Computed values

Task: estimate the LDA result for AlIn₂P₃ [P3̄m1].
Answer: E_form -0.14 eV atom⁻¹

Task: estimate the GGA-PBEsol result for B1 tantalum carbide ((001)-plane biaxial strain: +0.8%).
Answer: room-temperature resistivity 16.3 μΩ·cm
Experiment gives unstrained TaC (cubic face-centered, Fm-3m) a resistivity of 24 μΩ cm.

Q: What does GGA-PBEsol give for L12 In₃Y ((001)-plane biaxial strain: -3%)?
A: The room-temperature resistivity is 11.5 μΩ·cm.
Measurements on unstrained In3Y (Pm-3m) find a resistivity of 8 μΩ cm (single crystal, 295 K, four-wire resistance).

Q: What does LDA give for fluorite cadmium fluoride?
A: The atomic volume is 12.5 Å3/atom.
When it is measured, the volume is 13.03 Å³/atom (diffraction).

Task: estimate the PET-OMAD-S (machine-learned potential) result for Cu3Au-type PbPt₃.
Answer: Hill shear modulus 46.85 GPa, Hill Young's modulus E_H 129.7 GPa, c11 233.6 GPa, c12 162.1 GPa, c44 56.17 GPa and isotropic Poisson ratio (VRH) 0.384

Task: estimate the PET-OMat-S (machine-learned potential) result for beta-lithium aluminide [Fd3̄m] (uniaxial strain ∥ [110]: +2%).
Answer: strain energy per atom 1.555 meV per atom and σ (uniaxial, tension positive) 1.543 GPa

Q: What does GGA-PBEsol give for C₃Si₂Ti [I4̄m2] ((001)-plane biaxial strain: +1%)?
A: The isotropic aggregate V_P is 9.438 km s⁻¹, the isotropic aggregate V_S is 4.994 km s⁻¹ and the Debye temperature Θ_D from the average sound velocity is 740.3 K.

Task: estimate the GGA-PBEsol result for NbRuNiSi2 [I-4m2].
Answer: atomic volume 13.6 Å3/atom